Task: estimate the DFT (PBEsol) result for tetragonal TiCoNiCu intermetallic (P4mm, tetragonal).
Answer: C12 201.2 GPa, C13 142.0 GPa, C33 315.6 GPa, C44 94.45 GPa, highest spin magnetic moment among all atomic sites 0.343 μ_B and VRH Poisson's ratio 0.355

Q: What does r2SCAN+D3(BJ) give for monoclinic Bi5SbTe2S7 (Cm, monoclinic)?
A: The hole conductivity effective mass (directional harmonic mean) is 0.486 mₑ and the Bi5SbTe9–Bi5SbS9 mixing energy (Cm endmembers as reference) is -7.188 meV per atom.

Q: What does BEEF-vdW give for monoclinic TaNbMoWSe8 (Pm, monoclinic) (remark: doubtful: it includes the strain energy of another functional's geometry)?
A: The Nb2MoWSe8–Ta2MoWSe8 mixing energy (Pm endmembers as reference) is -0.973 meV per atom.

Q: What does PET-OMat-S (machine-learned potential) give for orthorhombic hafnium indium antimonide (Hf6In5Sb) (Cmmm, orthorhombic)?
A: The compression modulus is 96 GPa.

Q: What does DFT (PBEsol) give for the (11-20) face of trigonal HgGeSe (P3m1, trigonal) (t_film = 3.9 Å)?
A: The E_vac − E_VBM is 4.91 eV.

Q: What does r2SCAN+D3(BJ) give for a sheet of 1T-PdSe2 (P-3m1) (1 layer)?
A: The electron affinity χ is 4.87 eV.
When PdSe2 (Pbca) is measured, the electron affinity is 4.35 eV (nanostructure, 10.5 nm thick nanosheet).

Task: estimate the DFT (r2SCAN) result for orthorhombic calcium magnesium copper arsenide (Ca2MgCu3As4) (C222, orthorhombic).
Answer: DOS near EF (about ±0.4 eV) 0.115 states/eV per atom

Task: estimate the DFT (r2SCAN) result for O substituting for F in Hg3S2F2 (I213) (6.25% O).
Answer: theoretical largest gap near EF 1.551 eV and theoretical HOMO-LUMO energy gap ΔEHL 0.000 eV

Q: What does mBEEF give for orthorhombic RbKMg6Cd2P6 (Fmm2, orthorhombic)?
A: The average volume per atom is 24.3 A^3/atom.

Task: estimate the hybrid DFT (HSE06) result for Zr6AlAs2 (P-62m).
Answer: DOS near EF (about ±0.4 eV) 0.296 states/eV per atom

Task: estimate the PET-OMat-S (machine-learned potential) result for a neutral In-on-Al antisite (site 3 of 3) in In3Al3PSb5 (P3m1) (36-atom cell, from the pure elements).
Answer: E_form 0.08 eV

Q: What does DFT-LDA give for a neutral Pd vacancy (12-fold site) in Pd3Ge (I4/mcm) (32-atom cell)?
A: The DOS near EF (about ±0.4 eV) is 0.370 states/eV per atom.

Task: estimate the hybrid DFT (HSE06) result for alpha-dimagnesium tricarbide.
Answer: theoretical largest gap near EF 2.442 eV and theoretical HOMO-LUMO energy gap ΔEHL 2.442 eV

Q: What does DFT-LDA give for the (0001) surface of hexagonal YH3O3 (P63/m) (8.7 Å film) (remark: doubtful: it includes the strain energy of another functional's geometry)?
A: The surface formation energy is 0.91 J m-2.

Q: What does r2SCAN+D4 give for the (100) surface of Sr2CuGaO3S (P4/nmm) (5.8 Å film) (remark: doubtful: the gap is so narrow that the bands may be crossed or inverted)?
A: The theoretical minimum vertical band gap is 0.026 eV.
Experimentally, bulk Sr2CuGaO3S (P4/nmm) has a band gap of 2.43 eV (powder, diffuse reflectance).

Q: What does MS0 give for the (110) face of tetragonal CsRbBr2F2 (I4mm, tetragonal) (t_film = 11.8 Å)?
A: The E_vac − E_VBM is 6.08 eV.

Task: estimate the SevenNet-0 (machine-learned potential) result for tetragonal strontium indium gold nitride (Sr4In3AuN4) (I4mm, tetragonal).
Answer: transverse acoustic velocity vT in polycrystalline form 1.992 km/s and elastic Debye temperature θD 242.3 K

Task: estimate the MS0 result for monoclinic Sc6GeS5 (C2/m, monoclinic) (remark: doubtful: it includes the strain energy of another functional's geometry).
Answer: enthalpy of formation -1.81 eV/atom

Q: What does BEEF-vdW give for a S-for-N substitution (S_N) in tetragonal manganese mononitride (I4/mmm, tetragonal) (1/16 substitution)?
A: The DOS near EF (about ±0.4 eV) is 0.513 states/eV per atom, the spin polarization around the Fermi energy is -0.03 %, the total magnetization of the cell is 0.531 μ_B and the highest spin magnetic moment among all atomic sites is 3.129 μ_B.

Q: What does PET-OMat-S (machine-learned potential) give for monoclinic HfZrTi2S4Se4 (C2/m, monoclinic) (remark: doubtful: it includes the strain energy of another functional's geometry)?
A: The enthalpy of formation is -1.29 eV/atom.

Task: estimate the DFT-LDA result for orthorhombic V3CrAl5 intermetallic (Imm2, orthorhombic).
Answer: total magnetic moment per atom 0.02 μ_B/atom

Q: What does DFT (PBEsol) give for a Na-for-Mg substitution (Na_Mg) in monoclinic magnesium lead sulfide (Mg2Pb3S5) (C2/m, monoclinic) (1/6 substitution) (remark: doubtful)?
A: The energy of substitution is 1.09 eV.

Q: What does MS1 give for a neutral V vacancy in MgV2Cl6 (C2/m) (27-atom cell) (remark: not the ground state)?
A: The total magnetization of the cell is 13 μ_B and the highest spin magnetic moment among all atomic sites is 2.586 μ_B.

Q: What does DFT (r2SCAN) give for the (11-20) face of hexagonal tantalum tungsten molybdenum nitride (TaW2MoN4) (P-6m2, hexagonal) (t_film = 7.1 Å)?
A: The DOS near EF (about ±0.2 eV) is 0.509 states/eV per atom.

Task: estimate the DFT (r2SCAN) result for the (010) surface of MnRh6Al5 (Cmmm) (6.3 Å film).
Answer: total magnetic moment per atom 0.44 μ_B/atom

Q: What does hybrid DFT (HSE06) give for Cl substituting for Se (next to 1 Ge, 3 Li and 2 Zr) in Li2GeZrSe4 (P2/m) (1 in 16) (remark: doubtful: it includes the strain energy of another functional's geometry)?
A: The energy of substitution is -0.08 eV.

Task: estimate the DFT (r2SCAN) result for tetragonal Ti5CN4 (I4/mmm, tetragonal).
Answer: average volume per atom 9.6 A^3/atom

Q: What does hybrid DFT (HSE06) give for a K-for-Sr substitution (K_Sr) in tetragonal strontium palladium fluoride (SrPdF4) (I4/mcm, tetragonal) (1/4 substitution)?
A: The energy of substitution is 5.51 eV.

Q: What does DFT (PBEsol) give for the (001) face of tetragonal Nb2VAu2 intermetallic (I4/mmm, tetragonal) (t_film = 22.8 Å)?
A: The DOS near EF (about ±0.2 eV) is 0.828 states/eV per atom.

Task: estimate the DFT (r2SCAN) result for a B-for-C substitution (B_C) (next to 2 Ta and 4 Ti) in monoclinic titanium tantalum carbide (Ti5Ta3C4) (Cm, monoclinic) (1/8 substitution).
Answer: energy of substitution 1.01 eV

Q: What does DFT-LDA give for monoclinic Y5Sc3As4P4 (C2/m, monoclinic) (remark: doubtful: it includes the strain energy of another functional's geometry)?
A: The Y5Sc3As8–Y5Sc3P8 mixing energy (R-3m endmembers as reference) is 7.023 meV per atom.

Q: What does hybrid DFT (HSE06) give for a neutral Ta vacancy in TaPd (P4/mmm) (32-atom cell, Ta-rich) (remark: doubtful: it includes the strain energy of another functional's geometry)?
A: The E_form is 2.26 eV.